First-principles data

iron hemiboride (Fe2B) (I4/mcm)
functional: GGA-PBEsol
density of states within about 0.4 eV of the Fermi level: 0.865 states/eV per atom
spin polarisation near the Fermi level: -6.33 %
largest spin moment on one atom: 1.657 μB
measured: ordered moment 1.9 μB (tetragonal CuAl2-type, for Fe)

hexagonal tantalum diboride, neutral N interstitial, 24-atom supercell at +0.75% equibiaxial strain parallel to (0001), B-rich growth conditions
functional: MACE-MPA-0 (machine-learned potential)
formation energy: 3.15 eV

columbium carbide (NbC), (0001) slab, ~9 Å thick, outermost Nb replaced by Al
functional: GGA-PBEsol
computed band gap: 0.00 eV

RhCo2 (P-3m1)
functional: GGA-PBE
bulk modulus: 215 GPa